An ultrathin sheet of SnTiSe₄ (space group P2/m, no. 10) (layer count 1) was studied in MACE-MPA-0 (machine-learned potential) (remark: doubtful: it includes the strain energy of another functional's geometry), where its formation enthalpy equals -0.68 eV/atom.
A sheet of TiMoSe4 (space group Pmma) (1 layer) was studied in PBE+D2, where its E_vac − E_F equals 5.55 eV.
Within r²SCAN, Si substituting for Al in calcite-type AlBO3 (space group R-3c) (1 in 8) is found to have a total magnetic moment per cell of 1 μ_B and a maximum local spin moment of 0.298 μ_B.
A neutral Ga antisite on the In site (site 5 of 5) in GaIn₅As₅Sb (space group P3m1, no. 156) (48-atom host supercell) was studied in PBE+D3(BJ), where its calculated gap between the highest occupied and lowest unoccupied levels equals 0.000 eV.
The (100) surface of NbSiAs (space group P4/nmm) (8.7 Å film) was studied in DFT-LDA, where its D(E) averaged from about 0.2 eV below to about 0.2 eV above E_F equals 0.497 states/eV per atom.
Within MACE-MPA-0 (machine-learned potential), a neutral As antisite on the B site in cristobalite-type BAsO₄ (30-atom cell, μ_i = μ_i(pure element)) is found to have a formation energy of 4.78 eV.
A neutral N vacancy (next to 1 Al and 3 Ga) in GaAlN2 (space group P3m1) (32-atom cell) was studied in GGA-PBE, where its average outward relaxation of the first-neighbor shell around the defect equals -0.059 angstrom and its maximum host-atom displacement equals 0.086 angstrom.
Measurements on bulk GeO2 (rutile, P42/mnm) find a band gap of 4.68 eV. Within r²SCAN, a (100) slab of rutile GeO₂ (space group P4₂/mnm, no. 136) (d_slab = 8.9 Å) is found to have a calculated VBM–CBM gap of 3.02 eV.
The (010) surface of AgCuS (space group Pnma) (5.9 Å film) was studied in GGA-PBEsol, where its mean nearest-neighbor separation equals 2.235 angstrom, its slab thickness d between the centres of the outermost atoms equals 4.573 angstrom and its shortest interatomic distance equals 2.125 angstrom.
Within MACE-MPA-0 (machine-learned potential), LaNaO₂ (space group I4₁/amd, no. 141) is found to have a G_VRH of 40.26 GPa, a Young's modulus E in the Hill approximation of 104.5 GPa, a C11 of 157.4 GPa, a C12 of 82.93 GPa, a C13 of 61.20 GPa and a C33 of 91.81 GPa.
PtHfS₂Se₂ (space group Pm, no. 6) was studied in rev-vdW-DF2, where its average layer-to-layer distance equals 5.923 angstrom.
In the lab, Al2Pt (Fm-3m) shows a formation enthalpy of -252 kJ/mol, or -0.8706 eV/atom (quoted from the de Boer and Pretorius compilations). Within PET-MAD-S 1.6 (machine-learned potential), Al₂Pt (space group I4/mcm, no. 140) is found to have a formation enthalpy of -0.76 eV/atom.
Measurements on ZnS (phase not stated) find an electron affinity of 4 eV. A (101̄0) slab of wurtzite ZnS (d_slab = 13.1 Å) was studied in WC, where its EA equals 3.51 eV.
Within GGA-PBEsol, an ultrathin sheet of TaS₂ (remark: doubtful) is found to have a D(E) averaged from about 0.4 eV below to about 0.4 eV above E_F of 0.605 states/eV per atom.
Within DFT-LDA, a neutral Si vacancy defect (next to 1 Co and 3 Ni) in Ni₃CoSi₈ (space group Pmmm, no. 47) (24-atom host supercell) is found to have an average outward relaxation of the first-neighbor shell around the defect of 0.033 angstrom and a maximum host-atom displacement of 0.061 angstrom.
Within GGA-PBE, a neutral Ti vacancy defect in AlNi₂Ti (space group Fm3̄m, no. 225) (32-atom host supercell) is found to have a D(E) averaged from about 0.4 eV below to about 0.4 eV above E_F of 0.798 states/eV per atom.